Simulation summary

Mg$_{2}$CdZnSe$_{4}$ in R3m, rhombohedral by MACE-MPA-0 (machine-learned potential) -> volume 21.2 Å³/atom
K$_{2}$HfCl$_{2}$I$_{4}$ in C2/m, monoclinic by PBE0 -> volume 39.1 Å³/atom
PbNi$_{2}$Sn$_{2}$O$_{7}$ in I4/mmm, tetragonal by HSE06 (remark: not the ground state) -> volume 12.0 Å³/atom
Pd3Zn in Pm-3m, +1.5% biaxial strain in the (001) plane by HSE06 -> volume 14.6 Å³/atom
MgGeSb2 in I-42d by r2SCAN+D3(BJ)-ATM -> volume 31.0 Å³/atom
CoAl$_{3}$ in Cmcm, orthorhombic by r2SCAN+rVV10 -> volume 13.4 Å³/atom
rock-salt ScS in Fm-3m, +3.6% uniaxial strain along [110] by AM05 -> volume 17.3 Å³/atom [measured: unstrained ScS (Fm-3m): volume = 17.23 Å³/atom (diffraction)]
CdHg$_{5}$S$_{4}$Te$_{2}$ in P3m1, trigonal by SevenNet-0 (machine-learned potential) -> volume 30.0 Å³/atom
BaMgS2O8 in R-3, -1.2% biaxial strain in the (10-10) plane by SevenNet-0+D3(BJ) (machine-learned potential) -> volume 12.6 Å³/atom
V$_{2}$AlC (vanadium aluminium carbide) in R3m, rhombohedral by r2SCAN -> volume 11.8 Å³/atom
CaAs$_{2}$ in P2$_{1}$/m, monoclinic by PET-OMAD-S (machine-learned potential) -> volume 21.9 Å³/atom
LiCaP in P$\bar{6}$m2, hexagonal by MS2 -> volume 19.8 Å³/atom
Zr$_{2}$V$_{3}$Cr in R$\bar{3}$m, rhombohedral by PBEsol -> volume 15.6 Å³/atom
CdZnSeTe in P3m1 by SCAN+rVV10 -> volume 28.1 Å³/atom
RbNa$_{2}$TaSe$_{4}$ in I$\bar{4}$2m, tetragonal by N12 -> volume 31.7 Å³/atom
Hg$_{2}$SnSiAs$_{4}$ in I$\bar{4}$, tetragonal, -1% biaxial strain in the (001) plane by Hartree-Fock+SOC -> volume 26.7 Å³/atom
Mo$_{2}$PtNi in Pmm2, orthorhombic by optPBE-vdW -> volume 14.6 Å³/atom
HfTiV$_{4}$ in F$\bar{4}$3m, cubic by LDA -> volume 14.6 Å³/atom
CaMgAuAl in Cmc2$_{1}$, orthorhombic by PET-OMat-S (machine-learned potential) -> volume 22.2 Å³/atom
Au$_{2}$O$_{3}$ (gold sesquioxide) in Fdd2, orthorhombic by r2SCAN (remark: doubtful: two programs disagree under PBEsol) -> volume 13.3 Å³/atom [measured: volume = 12.95 Å³/atom (diffraction)]
chalcopyrite cadmium silicon diarsenide, -1% biaxial strain in the (100) plane by HISS -> volume 23.3 Å³/atom
3R-moly disulfide, +3% uniaxial strain along [11-20] by rev-vdW-DF2 -> volume 18.1 Å³/atom [measured: unstrained MoS2 (R3m): volume = 17.61 Å³/atom (diffraction)]
Al$_{5}$P$_{2}$Sb$_{3}$ in R3m, rhombohedral by PET-MAD-S 1.6 (machine-learned potential) -> volume 25.7 Å³/atom
InGaPAs in P2221 by TPSS -> volume 24.7 Å³/atom
KHg$_{2}$AlS$_{4}$ in I222, orthorhombic, at 0.5 GPa by HSE06 -> volume 26.2 Å³/atom
ScZrZn2 in Amm2 by r2SCAN -> volume 18.8 Å³/atom
TiSiC2 in R3m, +0.5% uniaxial strain along [0001] by WC -> volume 11.6 Å³/atom
NiCoO$_{2}$ in R$\bar{3}$m, rhombohedral by PBEsol -> volume 9.3 Å³/atom
Cs$_{2}$YLuS$_{4}$ in P$\bar{3}$m1, trigonal by PBEsol -> volume 27.3 Å³/atom
Ca2ScTaO6 in Fm-3m by LDA -> volume 12.5 Å³/atom
chalcopyrite copper indium disulfide in I$\bar{4}$2d, tetragonal, at 4.5 GPa by r2SCAN -> volume 20.1 Å³/atom [measured: CuInS2 (I-42d) at ambient pressure: volume = 21.22 Å³/atom (diffraction)]
Y2ScInN4 in Cmmm, -3% uniaxial strain along [010] by rVV10 -> volume 13.7 Å³/atom